Calculated properties

Pb₂CoPO₆ in Fm3̄m | PBEsol | formation energy -1.3 eV/atom
TaMoSi₂ in R3̄m | rVV10 (remark: doubtful: it includes the strain energy of another functional's geometry) | formation energy 0.2 eV/atom
LiH3NBr in P21 | r2SCAN+D3(BJ) | formation energy -0.9 eV/atom
ZrSnSe₂Te₂ in P3̄m1 | rev-vdW-DF2 | formation energy -0.7 eV/atom
SrPdMnGe₂ in I4̄m2 | SCAN (remark: doubtful: it includes the strain energy of another functional's geometry) | formation energy -0.7 eV/atom
delafossite CuScO₂ in R3̄m | HSE06 | formation energy -2.6 eV/atom
Na2TlSbO4 in I-42m | SevenNet-l3i5 (machine-learned potential) | formation energy -1.4 eV/atom
PdIn₅ in P4/mmm | OFR2 (remark: doubtful: it includes the strain energy of another functional's geometry) | formation energy -0.2 eV/atom
MgAuCl₃ in R3̄ | PBEsol | formation energy -1.1 eV/atom
ZnPtAg₃ in Cm | PET-MAD-S 1.6 (machine-learned potential) | formation energy -0.1 eV/atom
CsGdS₂ in P6₃/mmc | SOGGA | formation energy -1.8 eV/atom
LaY2In3Se6 in C2/c | HSE06 | formation energy -1.5 eV/atom
Ni7PtSn8 in P-3m1 | HSE06 | formation energy -0.3 eV/atom
Heusler MnCo₂Si in Fm3̄m | r2SCAN | formation energy -0.5 eV/atom; vs observed: formation enthalpy = -169.6 kJ/mol, or -0.4394 eV/atom (powder, 298 K, high-temperature direct synthesis calorimetry)
CaPt₃Si₂ in P6/mmm | HSE06 (remark: doubtful: it includes the strain energy of another functional's geometry) | formation energy -1.0 eV/atom
LaTlSe₂ in R3̄m | LDA | formation energy -1.4 eV/atom